Computed values

- BiMg₂O₆V (Pnma): r²SCAN+rVV10 mass density 5.16 g/cm^3, energy relative to competing phases 6 meV/atom, atomization energy per atom 5.34 eV atom⁻¹ [experiment: BiMg2O6V (Cmcm): density = 5.093 g/cm³ (single crystal, calculated from X-ray cell, single-crystal X-ray diffraction)]
- AgZnInF6 (R3): r²SCAN+rVV10 cell volume per atom 14.0 Å3/atom
- PtGa2 (I4/mcm): r2SCAN meta-GGA enthalpy of formation -0.46 eV atom⁻¹
- NaSi₂ (P4₁32): r2SCAN meta-GGA mass density 2.03 g/cm^3, atomization energy per atom 3.37 eV atom⁻¹, electronic DOS g(EF) 0.028 per eV per atom [experiment: NaSi2 (tetragonal): density = 1.32 g/cm³]
- ErS₂Sr (R3̄m): r2SCAN meta-GGA enthalpy of formation -2.32 eV atom⁻¹
- AlInP₂ (P4̄m2): r2SCAN meta-GGA high-frequency dielectric constant ε∞ (r2SCAN) 8.32
- hexachlorobenzene (C₆Cl₆) (P2₁/c): HSE06+D3 calculated smallest valence-to-conduction band separation at the same k-point 4.54 eV, mass density 2.11 g/cm^3, energy relative to competing phases 71 meV/atom
- (SF3)(BF4) (Pnma): r²SCAN+rVV10 cell volume per atom 12.3 Å3/atom [experiment: volume = 13.77 Å³/atom (diffraction)]